{"formula": "tetragonal Ga2SrSiN4", "sg": "I-42m, #121", "case": "same cell size and shape as CaGa2SiN4", "xc": "DFT-PBEsol", "calculated smallest direct gap [eV]": 1.846}
{"formula": "AgYO2", "sg": "P63/mmc", "case": "on the lattice of KYO2", "xc": "hybrid DFT (HSE06)", "calculated smallest direct gap [eV]": 2.639}
{"formula": "In4NP2As", "sg": "P-4m2", "xc": "SCAN0", "calculated smallest direct gap [eV]": 1.191}
{"formula": "tetragonal AlGaAg2O4", "sg": "I-4, #82", "xc": "DD-r²SCANH", "calculated smallest direct gap [eV]": 3.189}
{"formula": "Ga2O3", "sg": "R-3", "case": "on the lattice of Al2O3", "xc": "evGW@r²SCAN", "calculated smallest direct gap [eV]": 7.359, "lab value": "unstrained Ga2O3 (β, C2/m): smallest direct gap = 4.9 eV (ARPES)"}
{"formula": "anatase-type zirconium(IV) oxide", "sg": "I41/amd, #141", "case": "under biaxial strain of +2.4% in the (110) plane, other dimensions fixed", "xc": "DFT (LDA)", "calculated smallest direct gap [eV]": 3.882, "lab value": "unstrained ZrO2 (monoclinic, P21/c): smallest direct gap = 5.3 eV (electron energy loss spectroscopy)"}
{"formula": "monoclinic ScAlN2", "sg": "C2/m, #12", "case": "(100) in-plane biaxial strain of -3%", "xc": "RS-DDH", "calculated smallest direct gap [eV]": 2.155}
{"formula": "rhombohedral MoLa6O12", "sg": "R-3, #148", "case": "(10-10) in-plane biaxial strain of +0.75%", "xc": "hybrid DFT (HSE06)", "calculated smallest direct gap [eV]": 3.760}
{"formula": "zinc-blende ZnS", "sg": "F-43m, #216", "case": "under biaxial strain of +1.6% in the (110) plane, other dimensions fixed", "xc": "DD-RSH-CAM", "calculated smallest direct gap [eV]": 3.823, "lab value": "unstrained ZnS (sphalerite, F-43m): band gap = 3.54 eV (298 K)"}
{"formula": "tetragonal TlMgRbF4", "sg": "I4mm, #107", "xc": "DFT (LDA)", "calculated smallest direct gap [eV]": 4.070}
{"formula": "monoclinic LaSr2NaSe4", "sg": "P2/m, #10", "xc": "hybrid DFT (HSE06)", "calculated smallest direct gap [eV]": 2.279}
{"formula": "hexagonal Y2RbCsO4", "sg": "P-6m2, #187", "xc": "hybrid DFT (HSE06)", "calculated smallest direct gap [eV]": 4.741}
{"formula": "cubic aluminum monophosphide", "case": "under uniaxial strain of +2.4% in the [111] direction", "xc": "DFT-PBEsol", "calculated smallest direct gap [eV]": 2.886, "lab value": "unstrained AlP (zincblende, F-43m): smallest direct gap = 3.62 eV (300 K, excitonic gap, photoluminescence)"}
{"formula": "trigonal Hg6S5Se", "sg": "P31m, #157", "case": "same cell size and shape as Cd6S5Se", "xc": "hybrid DFT (HSE06)", "calculated smallest direct gap [eV]": 0.428}
{"formula": "CsClF6", "sg": "R-3m", "case": "+2% uniaxial strain along [11-20]", "xc": "HISS", "calculated smallest direct gap [eV]": 5.298, "energy relative to the unstrained cell [meV/atom]": 0.208, "uniaxial stress, positive in tension [GPa]": 0.169}
{"formula": "orthorhombic K3FrBr4", "sg": "Cmmm, #65", "xc": "HISS+SOC", "calculated smallest direct gap [eV]": 5.522, "shear modulus (Hill average) [GPa]": 7.05, "Young's modulus (Hill average) [GPa]": 18.04, "Poisson's ratio (Hill average)": 0.279, "longitudinal speed of sound in a polycrystal [km/s]": 2.603, "transverse speed of sound in a polycrystal [km/s]": 1.441}
{"formula": "ScAsS3", "sg": "R3c", "xc": "DFT (LDA)", "calculated smallest direct gap [eV]": 1.439}
{"formula": "MgCd3SeTe3", "sg": "R3m", "xc": "PBE0", "calculated smallest direct gap [eV]": 2.316}
{"formula": "trigonal Hg2CdS3", "sg": "P3m1, #156", "xc": "hybrid DFT (HSE06)", "calculated smallest direct gap [eV]": 0.851}
{"formula": "rhombohedral Bi2BaTe4", "sg": "R-3m, #166", "xc": "hybrid DFT (HSE06)", "calculated smallest direct gap [eV]": 1.002}
{"formula": "rhombohedral cesium strontium trifluoride", "sg": "R-3c, #167", "xc": "MVS", "calculated smallest direct gap [eV]": 7.794}
{"formula": "monoclinic HgZnO2", "sg": "C2/c, #15", "case": "(001) in-plane biaxial strain of -1.5%", "xc": "DFT-PBEsol", "calculated smallest direct gap [eV]": 0.894}
{"formula": "rhombohedral NbNa7O6", "sg": "R3, #146", "xc": "GW (G0W0@r²SCAN)", "calculated smallest direct gap [eV]": 4.878}
{"formula": "trigonal Ba3Se2Te", "sg": "P-3m1, #164", "case": "same cell size and shape as Pb3Se2Te", "xc": "DFT (LDA)", "calculated smallest direct gap [eV]": 1.017}
{"formula": "CaSiTeO6", "sg": "P-6c2", "xc": "hybrid DFT (HSE06)", "calculated smallest direct gap [eV]": 5.645}
{"formula": "cubic PdFr2H6", "sg": "Fm-3m, #225", "case": "at p = 1 GPa", "xc": "RS-DDH", "calculated smallest direct gap [eV]": 5.649}
{"formula": "SiC2O4", "sg": "C2/c", "xc": "M11", "calculated smallest direct gap [eV]": 8.020}
{"formula": "CuGaC4N4", "sg": "P-43m", "case": "+0.75% uniaxial strain along [111]", "xc": "TASK", "calculated smallest direct gap [eV]": 3.707}
{"formula": "tetragonal caesium tetrafluoroaluminate", "sg": "P4/mmm, #123", "case": "same cell size and shape as RbAlF4", "xc": "r²SCAN+SOC", "calculated smallest direct gap [eV]": 8.658}
{"formula": "InGa2AlP4", "sg": "P3m1", "xc": "hybrid DFT (HSE06)", "calculated smallest direct gap [eV]": 1.852}
{"formula": "SnGe3O8", "sg": "Cmmm", "xc": "hybrid DFT (HSE06)", "calculated smallest direct gap [eV]": 3.221}
{"formula": "monoclinic YLaK2O4", "sg": "P2/m, #10", "case": "+3.38% shear deformation between [010] and [001]", "xc": "DD-RSH-CAM", "remark": "doubtful: differences from other cells or methods may come from unequal k-meshes, smearings or other settings", "calculated smallest direct gap [eV]": 6.838}